Calculated properties

Task: estimate the DFT (r2SCAN) result for Sn5S2SeTe2 (R-3m) (+1.6% biaxial strain in the (0001) plane, other dimensions held).
Answer: average nearest-neighbor distance ⟨dNN⟩ 3.036 angstrom, shortest Sn nearest-neighbour distance 2.969 angstrom and maximum first-shell bond length around tin 3.184 angstrom

Q: What does HSE06+D3 give for C4H20B4Cl2N2O6 (#2) (+2.4% uniaxial strain parallel to [010])?
A: The theoretical lowest direct band-gap energy E_dir is 5.445 eV and the directional harmonic mean hole mass ⟨1/mh*⟩⁻¹ is 4.999 m₀.

Task: estimate the hybrid DFT (HSE06) result for BaSn (#166) (remark: doubtful).
Answer: N(E) within ~0.2 eV of EF 0.510 states/eV per atom and mean Fermi speed 7.689 10⁵ m/s

Q: What does DFT (r2SCAN) give for AgCo4Ni3 (#12)?
A: The ΔHf is 0.18 eV atom⁻¹.

Task: estimate the evGW0@r²SCAN result for strontium chloride (SrCl2) (#194).
Answer: theoretical band-gap energy 6.57 eV
Experiment gives SrCl2 (Fm-3m) a band gap of 7.5 eV (Cl K and L2).

Q: What does DFT (r2SCAN) give for Ca3PClBr2 (#123) (at the lattice parameters of Ca3AsClBr2)?
A: The directional harmonic mean hole mass ⟨1/mh*⟩⁻¹ is 0.479 m₀.

Task: estimate the PET-OMat-S (machine-learned potential) result for SrPtGe3 (I4mm).
Answer: volume per atom 21.1 Å³ per atom

Task: estimate the vdW-DF-C09 result for Pt2VNiGe2 (#115).
Answer: N(E) within ~0.2 eV of EF 0.992 states/eV per atom, degree of spin polarisation around EF 19.06 % and maximum site-projected spin moment 1.088 Bohr magnetons

Q: What does DFT-PBEsol give for Pt3Cu5 (#99) (at the lattice parameters of Ni3Cu5)?
A: The N(E) within ~0.2 eV of EF is 0.453 states/eV per atom.

Q: What does r²SCAN+SOC give for Pd6AuCu (#123)?
A: The volume per atom is 14.8 Å³ per atom.

Q: What does rigid-ion Morse (force field) give for beta-cristobalite SiO2 (I-42d) (remark: doubtful)?
A: The volume per atom is 17.0 Å³ per atom.
In experiments on SiO2 (P3221), the volume is 12.56 Å³/atom (298 K, diffraction).

Task: estimate the hybrid DFT (HSE06) result for orthorhombic tungsten trioxide (#60) ((001)-plane biaxial strain: -1%).
Answer: volume per atom 13.7 Å³ per atom
Experimentally, unstrained WO3 (P21/c) has a volume of 13.24 Å³/atom (diffraction).

Q: What does hybrid DFT (HSE06) give for plutonium trifluoride (PuF3) (#194) (+2.4% uniaxial strain parallel to [11-20])?
A: The maximum site-projected spin moment is 4.451 Bohr magnetons.

Q: What does DFT-PBEsol give for AgPdAu2In (#156)?
A: The volume per atom is 18.9 Å³ per atom.

Q: What does mBEEF give for Nb6ZnBi2 (#189)?
A: The theoretical band-gap energy is 0.00 eV.

Task: estimate the EAM (force field) result for TiCo4Pt3 (#139) (at 9 gigapascals).
Answer: volume per atom 12.6 Å³ per atom

Task: estimate the DFT (LDA) result for CaCuO2 (Cmmm).
Answer: N(E) within ~0.2 eV of EF 0.272 states/eV per atom

Task: estimate the RPA@r²SCAN result for Co2HfGe2 (#139).
Answer: ΔHf -0.35 eV atom⁻¹

Task: estimate the DFT-PBEsol result for Cd4Zn4Se7Te (Pmm2).
Answer: lattice parameter along the a axis 4.173 angstrom, unit-cell parameter b 8.315 angstrom, lattice parameter c 11.93 angstrom, crystal density 5.584 g/cm^3 and average nearest-neighbor distance ⟨dNN⟩ 2.512 angstrom

Task: estimate the hybrid DFT (HSE06) result for Mo4AuGeC2 (P-6m2).
Answer: volume per atom 13.4 Å³ per atom

Q: What does DFT-PBEsol give for CsLaCdTe3 (#63)?
A: The ΔHf is -1.12 eV atom⁻¹.

Q: What does B1WC give for Ag2GeSTe2 (#36)?
A: The theoretical lowest direct band-gap energy E_dir is 0.859 eV and the optical transition energy (median) is 3.685 eV.

Task: estimate the MACE-MPA-0 (machine-learned potential) result for Ga4BAs3Sb2 (Cm).
Answer: Voigt–Reuss–Hill shear modulus 29.94 GPa, Young's modulus (Voigt–Reuss–Hill average) 77.18 GPa, Poisson's ratio (Voigt–Reuss–Hill average) 0.289, Vickers hardness (empirical model) 4.521 GPa, longitudinal sound velocity vl (polycrystalline) 4.353 km/s and isotropic aggregate VS 2.373 km/s

Task: estimate the PBEsol+D3(BJ) result for cubic copper nitride.
Answer: Voigt–Reuss–Hill shear modulus 45.30 GPa, Young's modulus (Voigt–Reuss–Hill average) 123.0 GPa, elastic stiffness constant C11 310.0 GPa, elastic stiffness constant C12 60.61 GPa, elastic stiffness constant C44 19.30 GPa and Poisson's ratio (Voigt–Reuss–Hill average) 0.357